Computed values

Crystal; Symmetry; System; observed; Method; Result
Li3Sb (lithium antimonide); Fm-3m; -1.5% axial strain in the [111] direction; unstrained Li3Sb (Fm-3m): volume = 17.75 Å³/atom (diffraction); r2SCAN meta-GGA; volume per atom 17.2 Å³/atom
AlBAs2; P-4m2; +0.5% axial strain in the [100] direction; -; HSE06@PBE; theoretical E_gap 1.31 eV
potassium lithium sulfide KLiS; P4/nmm; -; -; PET-OMAD-S (machine-learned potential); bulk modulus B 29 GPa
TaRuAgAl; I-4m2; -; -; PET-OMat-S (machine-learned potential); ΔEf -0.01 eV atom⁻¹
bcc niobium; -; -; plasma energy = 7.91 eV (from infrared Drude fit, optical), product of resistivity and mean free path = 3.7 10⁻¹⁶ Ω m² (the empirical constant of Goodman and Kuhn); r2SCAN meta-GGA; "N(E) within ~0.2 eV of EF 1.447 states/eV per atom; mean Fermi velocity ⟨vF⟩ 5.857 10⁵ m/s; direction-averaged Drude plasma frequency 9.284 eV; orientationally averaged ρλ figure of merit 3.945 10⁻¹⁶ Ω m²"
zinc-blende ZnSe; F-43m; +2% uniaxial strain along [001]; unstrained ZnSe (zincblende, F-43m): electron mass = 0.17 m_e (300 K, density-of-states); DFT-LDA; conduction-band effective mass 0.08 mₑ
beryllium zinc sulfide BeZnS2; P-4m2; -1.2% axial strain in the [001] direction; -; DFT (PBEsol); avg. transverse strain εT 0.432 %
hawleyite (cadmium sulfide); -; biaxially strained by +3% in the (001) plane; unstrained CdS (sphalerite, F-43m): band gap = 2.42 eV (298 K); HSE06@PBE; theoretical E_gap 1.85 eV